With DFT (PBE), we obtain for SnSi3C4 (Amm2) (-1.6% uniaxial strain along [100]) a hole mass (harmonic mean over directions) of 0.469 m_e. Calculations on beta-quartz GeO2 (at 9 GPa) with DFT-LDA yield a volume of 14.5 Å³/atom. When GeO2 (P42/mnm) at ambient pressure is measured, the volume is 9.23 Å³/atom (diffraction).